ZnCaAsCl (#166) was studied in r²SCAN+D3(BJ), where its volume equals 22.9 Å³ per atom.
Within DFT-LDA, Ag (+0.75% equibiaxial strain in (110)) is found to have a volume of 16.2 Å³ per atom. As measured, unstrained Ag (Fm-3m) has a volume of 16.87 Å³/atom (diffraction).
Cu3Au-type SnPd3 was studied in DFT (PBEsol), where its volume equals 15.7 Å³ per atom. When it is measured, the volume is 15.71 Å³/atom (diffraction).
Au4Ru4Mo3Ta (#44) was studied in DFT (PBEsol), where its volume equals 15.6 Å³ per atom.
Within HSEsol, Sc6Zn2O (#225) is found to have a volume of 18.3 Å³ per atom.
Cd5La (#191) was studied in DFT (PBEsol), where its volume equals 23.4 Å³ per atom.
Al2ZnCuAu2Hf2 (#115) was studied in HSE12, where its volume equals 16.8 Å³ per atom.
Within r2SCAN meta-GGA, Zn2RhSc3 (#123) is found to have a volume of 17.8 Å³ per atom.
Within r²SCAN+D3(BJ), SnCu2GeP4 (#82) is found to have a volume of 19.5 Å³ per atom.
VCr2 (I4/mmm) was studied in DFT (PBEsol), where its volume equals 11.6 Å³ per atom.
SnGa2CdAs4 (#121) was studied in DFT (PBEsol), where its volume equals 25.2 Å³ per atom.
V4TeSe (Imma) was studied in BEEF-vdW, where its volume equals 18.1 Å³ per atom.
Within SevenNet-l3i5+D3(BJ) (machine-learned potential), ZnBeGe2As4 (#82) (-0.5% axial strain in the [110] direction) is found to have a volume of 21.0 Å³ per atom.
Within r2SCAN meta-GGA, GaNa2F5 (#123) is found to have a volume of 14.3 Å³ per atom.
Within DFT (PBEsol), CsK2OBr (#123) is found to have a volume of 31.3 Å³ per atom.
Within r²SCAN+D3(BJ)-ATM, Lu3BiO3 (C2/m) is found to have a volume of 17.5 Å³ per atom.
AlB2N2P (#119) (+3% axial strain in the [110] direction) was studied in r2SCAN meta-GGA, where its volume equals 9.5 Å³ per atom.
Within DFT (PBEsol), GaIn6SbAs6 (#160) is found to have a volume of 28.2 Å³ per atom.
Al4P3Sb (#38) was studied in GFN1-xTB (tight binding), where its volume equals 22.1 Å³ per atom.
Within MS0, HgLiCsF6 (#149) is found to have a volume of 18.7 Å³ per atom.
SiC (#12) (-3.6% axial strain in the [100] direction) was studied in TPSS, where its volume equals 10.6 Å³ per atom. Experiment gives unstrained SiC (R3m) a volume of 10.33 Å³/atom (diffraction).
Pt2Mn3 (#123) (+1% axial strain in the [100] direction) was studied in r2SCAN meta-GGA (remark: not the ground state; doubtful), where its volume equals 15.1 Å³ per atom.
Within mBEEF, MgS (#136) (at 2 GPa) is found to have a volume of 22.7 Å³ per atom. In the lab, MgS (Fm-3m) at ambient pressure shows a volume of 17.61 Å³/atom (diffraction).
Within WC, SiGe2P4 (#227) is found to have a volume of 18.7 Å³ per atom.
Ag2S (#63) was studied in PET-OMAD-S (machine-learned potential), where its volume equals 18.9 Å³ per atom. Experimentally, Ag2S (P21/c) has a volume of 18.93 Å³/atom (diffraction).
Within PET-OMat-S (machine-learned potential), GaAl2N3 (I4/mmm) (-2.4% biaxial strain in the (001) plane) is found to have a volume of 8.6 Å³ per atom.
Within GFN1-xTB (tight binding), Sn2SiGe2 (#160) (at 8 GPa) is found to have a volume of 24.6 Å³ per atom.
CdBaAsH (#129) was studied in r2SCAN meta-GGA, where its volume equals 23.3 Å³ per atom.
Within HISS, Zn2SnSiAs4 (I-42m) is found to have a volume of 23.0 Å³ per atom.
Within r2SCAN meta-GGA, Heusler SnPd2Hf is found to have a volume of 17.6 Å³ per atom.
WRh2Al (P4/mmm) was studied in TM, where its volume equals 13.9 Å³ per atom.
antiperovskite SnSr3O (#221) (+0.8% axial strain in the [001] direction) was studied in AM05, where its volume equals 27.0 Å³ per atom.